| crystal | space group | case | theory | remark | result | experiment |
|---|---|---|---|---|---|---|
| SnP2O6F2 | P-3, No. 147 | - | SevenNet-0+D3(BJ) (machine-learned potential) | without LO-TO splitting | ω_max(Γ) 1027 cm⁻¹ | - |
| CaAuLi3 | I4mm, No. 107 | - | DFT-PBEsol | - | C33 26.53 GPa; C44 9.55 GPa; VRH Poisson's ratio 0.301; isotropic aggregate VP 3.052 km s⁻¹; transverse elastic wave velocity in the polycrystal 1.630 km s⁻¹; Debye temperature from elastic constants 193.0 K | - |
| SnZn7S7Se | P3m1, No. 156 | - | DFT-PBEsol | doubtful: the gap is so narrow that the bands may be inverted | orientationally averaged effective hole mass (harmonic average) 0.569 mₑ | - |
| Co2NiIn | P4/mmm, No. 123 | - | hybrid DFT (HSE06) | - | formation enthalpy -0.09 eV per atom | - |
| Pd2Pt6Si | Immm, No. 71 | uniaxial [010] strain of -1.5% | DFT-PBEsol | - | cell volume per atom 14.5 Å³ per atom | - |
| Fe2Rh3Pt2Ni | Pmm2, No. 25 | - | MACE-MPA-0 (machine-learned potential) | - | polycrystalline shear modulus in the Voigt-Reuss-Hill approximation 94.56 GPa; aggregate Young's modulus Y (VRH) 247.4 GPa; VRH Poisson's ratio 0.308; isotropic aggregate VP 5.112 km s⁻¹; transverse elastic wave velocity in the polycrystal 2.691 km s⁻¹; Debye temperature from elastic constants 373.3 K | - |
| CaMg3Ge8O20 | Pm, No. 6 | - | SG4 | - | energy at which optical absorption first reaches 10 per micrometre 4.481 eV; spectral reflectance at 589 nm 11.56 %; refractive index at 589 nm 2.030; extinction coefficient at 589 nm 0.000; refractive index at 193 nm 2.242; extinction coefficient at 193 nm 0.526 | - |
| U2RuGa8 | P4/mmm, No. 123 | uniaxial [001] strain of +0.8% | DFT-PBEsol | not the ground state | cell volume per atom 17.9 Å³ per atom | unstrained U2RuGa8 (P4/mmm): volume 18.53 Å³/atom (diffraction) |
| MnFe14Si | Cmmm, No. 65 | uniaxial [100] strain of +2.25% | DFT-PBEsol | - | total magnetic moment per atom 1.83 μ_B/atom | - |
| GaInO3 | R3m, No. 160 | - | DFT (r2SCAN) | - | me* 0.16 mₑ | - |
| SrMgIn2Ga2 | P-3m1, No. 164 | - | OFR2 | doubtful: it includes the strain energy of another functional's geometry | formation enthalpy -0.29 eV per atom | - |
| Ba2BiTaO6 | C2/m | +3% biaxial strain in the (010) plane | GLLB-SC | - | me* 0.61 mₑ | - |
| PbTi3O7 | P21/m, No. 11 | uniaxial [010] strain of +1.5% | B1WC | - | theoretical smallest valence-to-conduction band gap at the same k-point 3.605 eV | - |
| In4As3 | R-3m | at 4 GPa | AM05 | - | DOS within ~0.2 eV of EF 0.438 states/eV per atom | - |
| CrPt7 | Fm-3m, No. 225 | - | DFT (r2SCAN) | - | cell volume per atom 15.2 Å³ per atom | - |
| Nb2MoWS6Se2 | P1, No. 1 | -1% (001) biaxial strain | DFT (LDA) | - | DOS within ~0.4 eV of EF 0.487 states/eV per atom | - |